At the r2SCAN level, double perovskite Ba2YSbO6 (Fm-3m) shows a V/N of 15.0 Å^3/atom.
According to SevenNet-l3i5 (machine-learned potential), K3H2F (Immm, #71) (pressure: 3 GPa) has a V/N of 19.5 Å^3/atom.
According to BEEF-vdW, NbAg4 (I4/m, #87) has a V/N of 18.2 Å^3/atom.
According to r2SCAN, SrZrN2 (R-3m, #166) has a V/N of 14.6 Å^3/atom.
According to LDA, HfGeO4 (I41/amd, #141) has a V/N of 11.4 Å^3/atom. Experimentally, HfGeO4 (I41/a) has a volume of 10.34 Å³/atom (diffraction).
According to r²SCAN+D3(BJ), In6ZnGeN8 (P-42m, #111) has a V/N of 14.4 Å^3/atom.
At the r²SCAN+D3(BJ)-ATM level, BaBePH (P3m1, #156) shows a V/N of 17.2 Å^3/atom.
At the BEEF-vdW level, L12 Pt3Ti (Pm-3m, #221) shows a V/N of 15.6 Å^3/atom. Experimentally, it has a volume of 14.80 Å³/atom (diffraction).
According to r2SCAN, Ga4N3As (P3m1) (+1.5% uniaxial strain along [1-100]) has a V/N of 13.9 Å^3/atom.
At the SevenNet-l3i5 (machine-learned potential) level, BaEu4Y (P4/mmm) shows a V/N of 43.9 Å^3/atom.
According to PBEsol, In4Al3N2Sb5 (R3m, #160) has a V/N of 26.2 Å^3/atom.
According to r2SCAN, LaScIn2O6 (R-3, #148) (-1.6% [11-20] uniaxial strain) has a V/N of 15.0 Å^3/atom.
At the HSEsol level, trigonal BaSi2 (P-3m1, #164) (under biaxial strain of -0.75% in the (0001) plane) shows a V/N of 24.4 Å^3/atom. In experiments on unstrained BaSi2 (P-3m1), the volume is 25.20 Å³/atom (diffraction).
According to HSE12, Cd4SnGeO8 (C2/m, #12) (under biaxial strain of +1.5% in the (010) plane) has a V/N of 13.4 Å^3/atom.
At the HSE12s level, ZrIr2Cu (P4/mmm, #123) shows a V/N of 14.9 Å^3/atom.
According to r²SCAN+D3(BJ)-ATM, YCdIn2 (C2/m, #12) has a V/N of 23.6 Å^3/atom.
At the PBEsol level, Li3VS2Se2 (Cmm2) shows a V/N of 26.8 Å^3/atom.
According to LDA, Ca2PtPd (Fm-3m, #225) has a V/N of 19.7 Å^3/atom.
According to r2SCAN, CdPbAsSb (Cc, #9) has a V/N of 33.2 Å^3/atom.
According to LDA, wurtsalt ZnZrN2 (under biaxial strain of -1.5% in the (0001) plane) has a V/N of 11.6 Å^3/atom.
According to PBEsol, NiAs-type BaO (P63/mmc, #194) (under biaxial strain of -1% in the (11-20) plane) has a V/N of 19.7 Å^3/atom.
At the PET-MAD-S 1.6 (machine-learned potential) level, NbWAu8 (Cmmm, #65) shows a V/N of 17.5 Å^3/atom.
At the LDA level, HgP2 (Pna21, #33) shows a V/N of 22.0 Å^3/atom.
According to LDA, WTi2C2Si (P63/mmc) has a V/N of 11.6 Å^3/atom.
At the HSE06 level, Sc3Al2N5 (R-3m) (+3% biaxial strain in the (0001) plane) shows a V/N of 10.6 Å^3/atom.
According to r2SCAN, Ti2SiC (P4/mmm, #123) (+1% [100] uniaxial strain) has a V/N of 13.4 Å^3/atom.
According to r²SCAN+SOC, Mo4Pt (R-3m, #166) has a V/N of 15.6 Å^3/atom.
At the SCAN+rVV10 level, Sc2AsO2 (I4/mmm, #139) shows a V/N of 15.1 Å^3/atom.
At the HSE06 level, HfPd5 (Cmmm, #65) shows a V/N of 15.6 Å^3/atom.
According to r²SCAN+D3(BJ)-ATM, Sn2GaO (R3m, #160) has a V/N of 20.4 Å^3/atom.
According to PBEsol, Rb2NaRhI4Br2 (C2/m) (at 1 GPa) has a V/N of 33.6 Å^3/atom.
According to HSE06, CdBe3Te4 (Pmm2, #25) has a V/N of 25.1 Å^3/atom.